Computed values

MoAl4 [I4/m], on the lattice of CoAl4
functional: DFT-PBEsol
D(E) averaged from about 0.2 eV below to about 0.2 eV above E_F: 0.611 states/eV per atom

Al3PAs2 [Pmm2]
functional: DFT-r2SCAN
V/N: 22 Å3/atom

La3Zn2Si [P4/mmm]
functional: DFT-r2SCAN
calculated bandgap energy: 0.0 eV

GeSi2 [P-3m1, no. 164]
functional: DFT-PBEsol
remark: without LO-TO splitting
top zone-centre optical mode: 487 cm⁻¹

CsK2CeCl6 [R3]
functional: DFT-r2SCAN
magnetization M: 0.1 μB/atom

TaS [R-3m, no. 166]
functional: DFT-PBEsol
min. optical phonon freq. at Γ (imag. as negative): 130.2 cm⁻¹

Sr2Ni3 [Immm, no. 71]
functional: DFT-PBEsol
remark: without LO-TO splitting
top zone-centre optical mode: 232 cm⁻¹

BaZnTe2O7 [Ama2]
functional: BEEF-vdW
V/N: 15 Å3/atom
lab value: volume = 14.12 Å³/atom (296 K, diffraction)

VSnO2 [R-3m, no. 166]
functional: DFT-HSE06
magnetization M: 0.5 μB/atom

InGaAlN3 [Pmm2, no. 25]
functional: r2SCAN+D4
remark: doubtful: it includes the strain energy of another functional's geometry
enthalpy of formation: -0.8 eV atom⁻¹

Mg5Sc3 [I4/mmm, no. 139]
functional: DFT-PBEsol
bulk resistivity at room temperature: 35 μΩ cm

CuZn2AlSe4 [I-42m]
functional: TPSSh
calculated minimum vertical band gap: 1.891 eV